Computed values

fluorite-type In2Au
functional: HSE06+D3
Debye temperature θD: 192 K
experiment: Debye temperature = 187 K (CaF2 type, calorimetric, from 1.4-4.2 K heat capacity, low-temperature calorimetry)

gallium arsenide GaAs
functional: MS2
orientation-averaged shear modulus G: 47.2 GPa
isotropic Young's modulus: 116 GPa
isotropic Poisson ratio ν: 0.226
C11: 114 GPa
C12: 48.8 GPa
C13: 48.8 GPa
experiment: shear modulus = 46.6 GPa, Young's modulus = 119 GPa (single crystal), Poisson's ratio = 0.24, C11 = 119.1 GPa, C12 = 54.8 GPa